Calculated properties

With DFT-LDA, we obtain for GaAlO3 (R-3) a calculated smallest direct gap of 4.187 eV. Experimentally, GaAlO3 (alloy, R-3c) has a band gap of 6.45 eV (film, XPS energy-loss onset).
With HSE06@PBE, we obtain for trigonal Al2GaAs3 (P3m1) ((0001) plane strained biaxially by +1.5%) a calculated smallest direct gap of 1.548 eV.